* wurtzite CuCl, uniaxial strain ε = +1% along [1-100]: GFN1-xTB (tight binding) E_strain 0.232 meV per atom, uniaxial stress (tension positive) 0.365 GPa
* rhombohedral AlSc3YN5 in R3m: revPBE calculated Eg 0.20 eV
* Ti2SSe3, sheet, +1.5% uniaxial strain in its plane, at right angles to a shortest lattice vector, other dimensions held: PBEsol vacuum work function 5.41 eV
* rhombohedral NaCsF2 in R-3m, (0001) plane strained biaxially by +1%: PBEsol (remark: doubtful) hole effective mass mh* harmonically averaged over directions 2.287 m0
* monoclinic Mo2VSc in P2/m, (010) plane strained biaxially by +1.5%: PBEsol a 2.806 Å, length of lattice vector b 4.214 Å, c-axis lattice parameter 5.426 Å, density ρ 7.531 g/cm³, nearest-neighbor distance averaged over all atoms 2.627 Å, smallest first-neighbour distance of vanadium 2.597 Å
* orthorhombic Zr2InTlO6 in Amm2: SevenNet-0 (machine-learned potential) (remark: without LO-TO splitting) ω_max(Γ) 765 cm⁻¹
* cubic Zn3Y2Sb4 in P-43m, pressurized to 1 GPa: PBEsol mean atomic volume 30.8 Å³ per atom
* tetragonal NbZrHf2O8 in P-4m2, (110) plane strained biaxially by -0.5%: rev-vdW-DF2 (remark: doubtful) N(E) within ~0.4 eV of EF 0.260 states/eV per atom
* monoclinic Ti2SrBaO6 in Pm: PBE+U conduction-band effective mass 0.90 m0
* hcp Os, pressurized to 7.5 GPa: r2SCAN N(E) within ~0.2 eV of EF 0.556 states/eV per atom, Fermi-surface average of vF 8.387 10⁵ m/s, melting temperature 3462 K [experiment: Os (Mg type, P63/mmc) at ambient pressure: melting point = 3030 °C]
* tetragonal HfSiO4 in I-4m2, (001) plane strained biaxially by -0.75%: RPBE E_strain 1.250 meV per atom, average in-plane stress (σxx + σyy)/2 (tensile > 0) -2.281 GPa
* rhombohedral ZnHg4S2Te3 in R3m: PET-OMat-S (machine-learned potential) (remark: without LO-TO splitting) ω_max(Γ) 250 cm⁻¹
* rhombohedral CoIr in R-3m, uniaxial strain ε = +2.4% along [0001]: optB88-vdW N(E) within ~0.4 eV of EF 1.317 states/eV per atom, max. atomic spin moment ms 1.430 Bohr magnetons
* β′-AlNi2Ti: PBEsol N(E) within ~0.2 eV of EF 0.855 states/eV per atom, Fermi-surface average of vF 3.083 10⁵ m/s, VRH shear modulus G 71.22 GPa, Young's modulus E in the Hill approximation 188.9 GPa, elastic constant C11 233.5 GPa, elastic constant C12 154.6 GPa [experiment: AlNi2Ti (phase not stated): Young's modulus = 262.3 GPa (reaction phase in brazed joint, nanoindentation)]
* Mn2VSbTe5, sheet, +3% biaxial strain in its plane: PBE (remark: doubtful) vacuum work function 4.90 eV
* Si11GeN16 in P1: HSE06@PBE calculated Eg 5.94 eV
* monoclinic CoFeB in Cm, uniaxial strain ε = +1.6% along [010]: PBEsol a 7.028 Å, length of lattice vector b 4.211 Å, c-axis lattice parameter 6.964 Å, density ρ 8.096 g/cm³, nearest-neighbor distance averaged over all atoms 2.099 Å, smallest first-neighbour distance of boron 2.049 Å
* monoclinic AlGaInN3 in Cc, uniaxial strain ε = +1.6% along [010]: PET-OMAD-S (machine-learned potential) mean atomic volume 12.3 Å³ per atom
* orthorhombic CrZrHf2N4 in Pmm2: PBE N(E) within ~0.2 eV of EF 0.403 states/eV per atom, spin polarisation near the Fermi level 11.99 %, max. atomic spin moment ms 2.566 Bohr magnetons
* cubic AlGa2Mn in Fm-3m: PBE (remark: not the ground state) calculated Eg 0.00 eV
* Ni11Ge2Te4 in P4mm, at 2 GPa: rVV10 a 3.731 Å, c-axis lattice parameter 19.00 Å, density ρ 8.172 g/cm³, nearest-neighbor distance averaged over all atoms 2.522 Å, smallest first-neighbour distance of nickel 2.509 Å, largest Ni–ligand distance in the first coordination shell 2.688 Å
* rhombohedral IrCo3Si4 in R3: PBEsol density ρ 8.784 g/cm³, nearest-neighbor distance averaged over all atoms 2.333 Å, a 6.353 Å, c-axis lattice parameter 7.810 Å, average Ir-site bond length (13 nearest neighbors) 2.601 Å
* monoclinic InSb in C2/m: TPSS mean atomic volume 27.0 Å³ per atom [experiment: InSb (F-43m): volume = 33.98 Å³/atom (diffraction)]
* orthorhombic ZnCdTe2 in Pmm2, under biaxial strain of +1.5% in the (001) plane, other dimensions fixed: PBEsol hole effective mass mh* harmonically averaged over directions 0.140 m0